Calculated properties

## Rb₂HfF₆ (rubidium hexafluorohafnate) (No. 164)
r2SCAN+rVV10 results
volume: 16.5 Å³ per atom
observed: volume 17.43 Å³/atom (diffraction)

## Ca₂BiH₂ (No. 139)
DFT (r2SCAN) results
formation energy: -0.83 eV per atom

## ErPtSi (No. 62)
DFT (r2SCAN) results
bulk modulus: 148 GPa

## YPtSb (yttrium platinum antimonide) (No. 216)
r2SCAN+rVV10, harmonic results
top of the phonon spectrum by r2SCAN: 209 cm⁻¹
most imaginary phonon (negative, or 0 if there is none) by r2SCAN: 0 cm⁻¹
lowest optical phonon at Γ (negative if imaginary) by r2SCAN: 129 cm⁻¹
mean frequency of Sb's vibrations by r2SCAN: 134 cm⁻¹
root-mean-square displacement of Sb along one axis at 298 K by r2SCAN with dispersion forces: 0.070 Å

## CeHg₂Cd (No. 225)
DFT (r2SCAN) results
formation energy: -0.45 eV per atom

## FeOCl-type titanium nitride bromide
r2SCAN+D4 results
density: 4.25 g/cm³
energy above competing phases: -63 meV/atom

## NaZnP (No. 129)
Boltzmann equation in r2SCAN results
mean lattice thermal conductivity at 300 K by the Boltzmann equation in r2SCAN: 3.15 W/(m K)
ratio of the lattice thermal conductivity in r2SCAN at 300 K in the best direction to that in the worst: 1.6
lattice thermal conductivity in r2SCAN at 300 K in the worst direction: 2.25 W/(m K)
mean width of the phonons, as a share of their frequency, at 300 K by the Boltzmann equation in r2SCAN: 3.2 %

## wulfenite (PbMoO4) (I41/a)
DFT (r2SCAN) results
electronic permittivity by r2SCAN: 4.91

## NaTaF₆ (sodium hexafluorotantalate) (No. 225)
DFT (r2SCAN) results
density: 3.62 g/cm³
energy above competing phases: -67 meV/atom
cohesive energy: 5.26 eV/atom

## α-diplatinum silicide
DFT (r2SCAN) results
magnetic moment: 0.00 μB per atom

## K₄CdP₂ (No. 166), temperature: 300
Boltzmann equation in PET-MAD (on a structure that the potential relaxed and DFT didn't) results
mean lattice thermal conductivity at 300 K by the Boltzmann equation in a learned potential: 1.20 W/(m K)
lattice thermal conductivity in its best direction at 300 K by the Boltzmann equation in a learned potential: 1.20 W/(m K)
lattice thermal conductivity in its worst direction at 300 K by the Boltzmann equation in a learned potential: 1.20 W/(m K)
ratio of the best direction's lattice thermal conductivity to the worst's at 300 K by the Boltzmann equation in a learned potential: 1.04
mean lattice thermal conductivity with one isotope of each element at 300 K by the Boltzmann equation in a learned potential: 1.20 W/(m K)
mean width of the phonons, as a share of their frequency, at 300 K by the Boltzmann equation in a learned potential: 4.7 %

## YNiSb (F-43m)
hybrid DFT (HSE06) results
calculated least direct gap: 1.53 eV

## LaCuCdP₂ (No. 156), gap: HSE06, wavelength: 589, thickness: 500
DFT (r2SCAN) results
calculated Kane energy of the transition across the least direct gap: 0.02 eV

## YCuSe₂ (No. 160)
DFT (r2SCAN) results
formation energy: -1.37 eV per atom

## Tl₂HgSnSe₄ (No. 121)
DFT (r2SCAN) results
electronic permittivity: 9.27

## A15 Mo₃Al (No. 223)
linear response in PBEsol results
electron-phonon coupling λ: 0.29